crystal, space group, system, expt., theory, remark, result
MoReS4, No. 8, -, -, PET-MAD-S 1.6 (machine-learned potential), doubtful: it includes the strain energy of another functional's geometry, heat of formation -0.69 eV/atom
CoCdSb2S2, Pm, "Se substituting for S (next to 2 Cd, 1 Co and 1 Sb), 1 in 8", -, LDA, -, cell length a 5.162 Å; cell parameter along the b axis 3.736 Å; c-axis length 6.243 Å; mean distance between the dopant and its 4 nearest neighbours 2.579 Å; volume change per atom 1.083 %
CuPt-ordered InAlP2, No. 160, "(11-20)-oriented surface, 6.1 Å film", -, PBE, -, specific surface energy 0.74 J/m2
MgCdSe2, No. 160, "(11-20)-oriented surface, 4.3 Å film", -, r²SCAN, -, CBM depth below vacuum 3.44 eV
NiPtCd2Al8, No. 10, -, -, PBEsol, -, calculated Eg 0.00 eV
InGa5Se6, No. 8, "isolated sheet, 1 layer", -, LDA, doubtful: it includes the strain energy of another functional's geometry, heat of formation -0.52 eV/atom
matlockite-type PbFBr, -, "isolated sheet, 2 layers", -, vdW-DF, -, calculated lowest direct bandgap 2.780 eV
ZrSSe, No. 164, "isolated sheet, 2 layers", -, PBE+D3(BJ), -, ionisation energy 5.75 eV
CrAs, Pnma, -, "a = 5.652, b = 3.465, c = 6.209 Å (powder X-ray diffraction, on the paper's own axes), density 6.81 g/cm³ (B31 (MnP type))", PBEsol, -, cell length a 5.586 Å; cell parameter along the b axis 3.471 Å; c-axis length 6.188 Å; ρ 7.027 g/cm³; mean NN distance 2.429 Å; closest atom–atom distance 2.429 Å
WMoS2Se2, No. 6, "isolated sheet, 3 layers", -, PBE+D3(BJ), doubtful, CBM depth below vacuum 5.67 eV
Mg3Cd3Se5S, No. 157, -, -, MACE-MPA-0 (machine-learned potential), -, "arithmetic mean of the Voigt and Reuss shear moduli 15.50 GPa; VRH-averaged elastic modulus E 41.58 GPa; maximum phonon frequency at Γ (simulation cell) 284.1 cm⁻¹; E_mix (ref. MgCdS2 and MgCdSe2, both P3m1) 1.451 meV per atom; Poisson's ratio (Hill) 0.341; longitudinal acoustic velocity (polycrystalline average) 3.950 km s⁻¹"
FeB-type TiSi, -, "(100)-oriented surface, 13.1 Å film", -, BLYP, -, work function φ 2.75 eV
Cd2AsBr, No. 156, "(11-20)-oriented surface, 6.7 Å film", -, PBEsol+D3(BJ), doubtful: it includes the strain energy of another functional's geometry, specific surface energy 0.38 J/m2
CdZnSe2, No. 8, "(010)-oriented surface, 8.3 Å film", -, LDA, -, CBM depth below vacuum 4.11 eV
SnSiGe2, No. 156, -, -, PBE, -, DOS within ~0.4 eV of EF 0.118 states/eV per atom
hexagonal NbSi2, -, "(0001)-oriented surface, 8.8 Å film", NbSi2 (P6222): work function 4.19 eV (298 K), RPBE, -, work function φ 3.89 eV